Calculated properties

BiSnInAu3 (R3) was studied in DFT-PBEsol, where its V/N equals 22.7 Å³ per atom.
chalcopyrite CuBSe2 (I-42d) was studied in r2SCAN+D3(BJ)-ATM, where its V/N equals 16.7 Å³ per atom.
ordered Ga0.4Sc0.6N (R3m) was studied in optPBE-vdW, where its V/N equals 13.6 Å³ per atom.
Within optB88-vdW, Pt3Sc2Ca (P4/mmm) is found to have a V/N of 19.1 Å³ per atom.
dimagnesium silicate (I-42d) was studied in r2SCAN+D3(BJ)-ATM, where its V/N equals 10.9 Å³ per atom. As measured, Mg2SiO4 (Pnma) has a volume of 10.37 Å³/atom (295 K, diffraction).
ZnPdRhAg (F-43m) was studied in PET-MAD-S 1.6 (machine-learned potential), where its V/N equals 14.8 Å³ per atom.
AgAl3P2Te2 (P-4m2) was studied in DFT (r2SCAN), where its V/N equals 25.2 Å³ per atom.
Within DFT-PBEsol, Na6OS2 (P-3m1) is found to have a V/N of 18.4 Å³ per atom.
lutetium(III) fluoride (P-3m1) was studied in PET-OMat-S (machine-learned potential), where its V/N equals 13.8 Å³ per atom.
ZrHf2S2Se4 (P3m1) was studied in vdW-DF, where its V/N equals 26.7 Å³ per atom.
Hg3Sb2AsP3 (P31m) was studied in HSE06+D3(BJ) (remark: doubtful: it relaxed to a cell whose proportions differ from the given one's by over 8%), where its V/N equals 25.0 Å³ per atom.
Within hybrid DFT (HSE06), ordered In0.5Al0.5P (I-42d) is found to have a V/N of 22.9 Å³ per atom.
ordered Zr0.5Ti1.5N (Imma) (P = 8 GPa) was studied in PET-OMat-S (machine-learned potential), where its V/N equals 12.9 Å³ per atom.
Within OFR2, Al4Rh3Ru (Pmmm) is found to have a V/N of 13.1 Å³ per atom.
Within vdW-DF2, ordered Ba0.25Sr0.75S (Cmmm) is found to have a V/N of 30.5 Å³ per atom.
GaVTa (Imma) was studied in hybrid DFT (HSE06), where its V/N equals 15.1 Å³ per atom.